Calculated properties

C14H12Ag2F6N4S4 [P-1] was studied in r²SCAN+D3(BJ), where its density equals 2.176 g/cm^3, its mean NN distance equals 1.279 Å, its unit cell dimension a equals 7.080 Å, its b equals 8.383 Å, its unit cell dimension c equals 9.021 Å and its mean first-shell distance ⟨R⟩ for the S site equals 1.671 Å.

C6H5FN2 [P-1] (at 6 GPa) was studied in HSE06+D3(BJ), where its computed VBM–CBM gap equals 4.16 eV.

C4H8N2O4 [C2/m] (at 4 GPa) was studied in HSE06+D3, where its volume equals 8.1 Å3/atom. In experiments on C4H8N2O4 (C2/m) at ambient pressure, the volume is 9.35 Å³/atom (diffraction).

Within DFT (PBEsol), CdZn2S3 [P3m1] is found to have a static relative permittivity of 9.5.

Within SOGGA11-X, Mg3Hg2STe4 [R3m] (+2% uniaxial strain along [1-100]) is found to have a computed lowest direct band-gap energy E_dir of 2.848 eV.

Within DFT-LDA, CoAl2 [Fm-3m] is found to have a volume of 14.3 Å3/atom.

Within PET-OMat-S (machine-learned potential), Ru3Co2NiAl2 [P4/mmm] is found to have a bulk modulus B of 198 GPa.

Ti2Te3 [R-3] was studied in optB86b-vdW, where its average DOS within approximately ±0.2 eV of the Fermi level equals 0.689 states/eV per atom.

Within optB88-vdW, FeIrCuZn [F-43m] is found to have an average Fermi velocity of 3.163 10⁵ m/s, a degree of spin polarisation around EF of -57.34 % and a maximum local spin moment of 2.821 μB.

HfPt2Se5Te [P3m1] was studied in rev-vdW-DF2, where its computed VBM–CBM gap equals 0.00 eV.

KLaTe4 [P4/nbm] was studied in r2SCAN meta-GGA, where its formation energy from the elements equals -1.20 eV/atom.

Within r²SCAN+rVV10, LaCr2AlO6 [R3] (remark: not the ground state) is found to have a volume of 10.7 Å3/atom.

CuAuBi2Te6 [Cm] (+0.8% uniaxial strain along [001]) was studied in DFT (PBEsol), where its volume equals 32.5 Å3/atom.

HfMnC [P-62m] (-1.6% biaxial strain in the (0001) plane) was studied in PBEsol+DMFT, where its largest paramagnetic-state d-shell local moment at long times equals 0.370 μB, its largest instantaneous d-shell moment m_inst equals 1.851 μB and its quasiparticle mass enhancement equals 1.380.

Within SevenNet-0 (machine-learned potential), Hf9Cd3CN2 [P-3m1] is found to have a bulk modulus B of 136 GPa.

Within DFT (PBEsol), Y3MnAl3Sn2 [P-62m] is found to have a formation energy from the elements of -0.56 eV/atom.

Within DFT-LDA, cubic perovskite CsSnCl3 is found to have a bulk modulus B of 31 GPa.

Within HSE06+D3(BJ), NbMo2Se4Te2 [P-6m2] (+1.6% uniaxial strain along [11-20], other dimensions held) is found to have a magnetic moment of 0.09 μB/atom.

Within DFT (PBEsol), Cs4BiPO5 [Cm] is found to have an electron effective mass of 1.00 m_e.

Within v2-sregTM, ScIrCoGe [F-43m] is found to have an average DOS within approximately ±0.2 eV of the Fermi level of 0.308 states/eV per atom, an average Fermi velocity of 4.877 10⁵ m/s, a degree of spin polarisation around EF of 86.22 % and a maximum local spin moment of 1.152 μB.

cubic KNbO3 (+1% uniaxial strain along [001]) was studied in rMGGAC, where its median optical transition energy E_med equals 5.647 eV.

CoIn2 [Fddd] was studied in DFT-LDA, where its average DOS within approximately ±0.4 eV of the Fermi level equals 0.946 states/eV per atom.

CTe2 [Pbcn] (-0.8% biaxial strain in the (001) plane) was studied in HSE06+D3, where its distance from C to its farthest first-shell neighbor equals 1.895 Å and its lattice strain Δd/d0 of the (001) planes equals 0.569 %.

hexagonal diamond Si [P6_3/mmc] (-2.4% biaxial strain in the (11-20) plane) was studied in DFT (PBEsol), where its strain energy per atom equals 15.39 meV atom⁻¹ and its direction-averaged in-plane stress σip (positive for tension) equals -5.124 GPa.

Within r²SCAN+rVV10, C7H5P [Pc] is found to have a computed VBM–CBM gap of 2.86 eV.

Within DFT (PBEsol), Sr2Ta2O7 [Cmcm] is found to have a formation energy from the elements of -3.10 eV/atom.

HfMnRhGe [F-43m] was studied in HSE06 hybrid DFT, where its formation energy from the elements equals -0.33 eV/atom.

L10 MnGa [P4/mmm] (+2% uniaxial strain along [110]) was studied in PET-OMat-S (machine-learned potential) (remark: not the ground state; doubtful: it relaxed to a cell whose proportions differ from the given one's by over 8%), where its strain energy per atom equals 1.873 meV atom⁻¹ and its uniaxial normal stress (compression negative) equals 2.239 GPa.

Within vdW-DF-cx, Cd3Zn2Se3Te2 [Cm] (-2.25% uniaxial strain along [100]) is found to have an electron effective mass of 0.07 m_e.

hcp Ru [P63/mmc] was studied in r2SCAN meta-GGA (remark: doubtful; without LO-TO splitting), where its highest optical phonon frequency at Γ equals 263 cm-1.

TiS3 [P2_1/m] (+3% shear strain between [010] and [001]) was studied in SCAN+rVV10, where its computed lowest direct band-gap energy E_dir equals 0.529 eV. Experimentally, unstrained TiS3 (P21/m) has a band gap of 1.07 eV (optical absorption).

Ag5Cu3 [P4/mmm] was studied in PET-MAD-S 1.6 (machine-learned potential), where its formation energy from the elements equals 0.05 eV/atom.